At the DD-r2SCANH with spin-orbit coupling level, RbSnBi (I-42d) shows a calculated band gap of 1.19 eV. According to HSE06, orthorhombic V3Na8KO3S9 (Cmc21) has a formation energy of -1.47 eV/atom. At the r2SCAN level, cubic Ga4Pt (Im-3m) shows a net magnetic moment of 0.00 μB/atom. According to r2SCAN+rVV10, orthorhombic AlBe4KAsP3 (Imm2) has a density of 2.65 g/cm³, an energy above competing phases of 63 meV/atom and a cohesive energy of 3.83 eV/atom. According to r2SCAN+rVV10, VTe2 (C2/m) has a volume of 26.0 Å³/atom. When it is measured, the volume is 24.47 Å³/atom (diffraction). At the Boltzmann equation in r2SCAN level, beta-Ga2Se3 shows a share of the lattice thermal conductivity that is tunnelling between modes at 300 K by the Boltzmann equation in r2SCAN of 1.59 %, a ratio of the best direction's lattice thermal conductivity to the worst's at 300 K by the Boltzmann equation in r2SCAN of 1.45, a lattice thermal conductivity in its worst direction at 300 K by the Boltzmann equation in r2SCAN of 4.43 W/(m K), a mean width of the phonons, as a share of their frequency, at 300 K by the Boltzmann equation in r2SCAN of 0.98 % and a mean lattice thermal conductivity in r2SCAN at 300 K of 5.3 W/(m K). In experiments on Ga2Se3 (phase not stated), the thermal conductivity is 0.5 W/(m K) (298 K). At the r2SCAN level, orthorhombic GaRh5Ti2 (Pbam) shows a density of 10.11 g/cm³, an energy above competing phases of -31 meV/atom, a cohesive energy of 5.77 eV/atom and a states at Fermi level of 0.56 per eV per atom. At the r2SCAN level, triclinic LiGeTe2 (P-1) shows a formation energy of -0.50 eV/atom. At the Boltzmann equation in r2SCAN+U level, monoclinic Ti2BiGdO7 (P21) (temperature: 300) (remark: without scattering by spins) shows a mean lattice thermal conductivity in r2SCAN+U at 300 K of 1.61 W/(m K), a lattice thermal conductivity in its worst direction at 300 K by the Boltzmann equation in r2SCAN+U of 1.19 W/(m K) and a ratio of the best direction's lattice thermal conductivity to the worst's at 300 K by the Boltzmann equation in r2SCAN+U of 1.77. According to r2SCAN, C54 TiSi2 has a phonon-limited resistivity at 300 K along the best direction in r2SCAN of 10.33 μΩ cm, a ratio of the highest to the lowest resistivity by direction in r2SCAN of 1.13, a phonon-limited resistivity at 77 K by Ziman's formula in r2SCAN of 0.73 μΩ cm, a rise of the phonon-limited resistivity with temperature at 300 K in r2SCAN of 0.424 % per K, a Drude lifetime of the electrons at 300 K in r2SCAN of 15.5 fs and a plasma energy in r2SCAN of 5.32 eV. When it is measured, the plasma energy is 4.2 eV (optical). According to r2SCAN+rVV10, monoclinic InCs3As2 (P21/c) has a formation energy of -0.61 eV/atom. At the r2SCAN level, trigonal Hf7Ni3S14 (P-3) shows a volume of 19.0 Å³/atom.